Calculated properties

[r²SCAN] SnS₂ in Fd3̄m, (001) face, 5.3 Å film: calculated smallest valence-to-conduction band gap at the same k-point = 1.697 eV; vs experiment: bulk SnS2 (CdI2 type (C6), P-3m1): smallest direct gap 2.88 eV (direct transition, optical absorption)
[HSE] Pb2SnSe3 in Immm, (100) surface, 8.5 Å film: calculated smallest valence-to-conduction band gap at the same k-point = 1.540 eV; vs experiment: Pb2SnSe3 (alloy, Fm-3m): band gap 0.1 eV (film, doped, 2 K, infrared Landau-level magneto-spectroscopy)
[r2SCAN+rVV10] cubic ReO₃ in Pm3̄m, vanadium at the rhenium position, 1 in 8 (remark: doubtful: it includes the strain energy of another functional's geometry): substitutional energy = -2.01 eV
[GGA-PBE] Ga₃Zr in I4/mmm, (100) face, 3.9 Å film: average nearest-neighbour interatomic distance = 2.693 angstrom, extent of the slab's atomic coordinates along the surface normal = 2.060 angstrom, shortest interatomic distance = 2.653 angstrom